Computed values

Formula & Symmetry & System & Theory & Atomic volume [Å3/atom] & lab value \\
\hline
CaBeSi$_{2}$As$_{4}$ & #82 & - & hybrid DFT (HSE06) & 23 & - \\
RbCuO & I4/mmm & - & r2SCAN+rVV10 & 21 & volume 22.04 Å³/atom (diffraction) \\
AlTa$_{2}$O$_{6}$ & #65 & no spin & hybrid DFT (HSE06) & 11 & - \\
CuPdO$_{2}$ & #47 & - & DFT (r2SCAN) & 12 & - \\
magnesium hexafluorostannate & #148 & no spin & DFT (r2SCAN) & 13 & - \\
La$_{3}$HfO & #221 & - & r2SCAN+rVV10 & 26 & - \\
Ba$_{3}$SeO$_{6}$ & #148 & - & r2SCANh & 16 & - \\
BaAg$_{2}$F$_{4}$ & #62 & - & DFT (r2SCAN) & 16 & - \\
STAS (Sr$_{3}$Al$_{3}$TaSi$_{2}$O$_{14}$) & - & - & hybrid DFT (HSE06) & 13 & - \\
Li2ZrWO6 & R3 & - & DFT (PBEsol) & 11 & - \\
PtAu2Sn4 & R-3m & - & r2SCAN+rVV10 & 23 & - \\
Ca3Ga2N4 & C2/c & - & DFT (r2SCAN) & 14 & - \\
zinc-blende copper(I) bromide & - & - & r2SCAN+rVV10 & 22 & volume 23.09 Å³/atom (diffraction) \\
Pb2La4I3 & P-3m1 & - & rev-vdW-DF2 & 38 & - \\
Li$_{4}$V$_{7}$O$_{12}$ & #12 & - & r2SCAN+U & 10 & - \\
MgSb$_{2}$Se$_{4}$ & #36 & - & r2SCAN+rVV10 & 27 & - \\
calcium thiogallate & #14 & - & hybrid DFT (HSE06) & 23 & volume 22.55 Å³/atom (270 K, diffraction) \\
MoTeSe & #164 & - & r2SCAN+rVV10 & 23 & - \\
rock-salt calcium oxide & #225 & - & DFT (r2SCAN) & 14 & volume 13.92 Å³/atom (300 K, diffraction) \\
anti-Ruddlesden–Popper Ca$_{4}$Bi$_{2}$O & - & - & DFT (r2SCAN) & 26 & - \\
ordered Hf$_{0.25}$Ti$_{0.75}$C & #221 & - & DFT (r2SCAN) & 11 & - \\
Bi4O4Se3 & Amm2 & - & DFT (r2SCAN) & 20 & - \\
1T-TaSe2 & P-3m1 & - & r2SCAN+rVV10 & 22 & TaSe2 (P63/mmc): volume 21.58 Å³/atom (diffraction) \\
Zr2S3 & C2/m & - & DFT (r2SCAN) & 21 & - \\
Zr$_{8}$O$_{3}$N$_{2}$ & #12 & - & DFT (r2SCAN) & 15 & - \\
weberite-type La$_{3}$TaO$_{7}$ & - & - & DFT (r2SCAN) & 15 & - \\
Sc$_{3}$Ga$_{3}$Al & #12 & - & DFT (r2SCAN) & 19 & - \\
Sc$_{3}$ZrB$_{8}$ & #191 & - & DFT (r2SCAN) & 10 & - \\
Mn3Co4Ge & R-3m & - & DFT (r2SCAN) & 11 & - \\
ZnMo2O7 & P21 & - & DFT (r2SCAN) & 18 & - \\
GeAs$_{3}$Se$_{6}$ & #146 & - & rev-vdW-DF2 & 27 & - \\
Th$_{3}$SiBi$_{2}$ & #70 & - & r2SCAN+rVV10 & 32 & - \\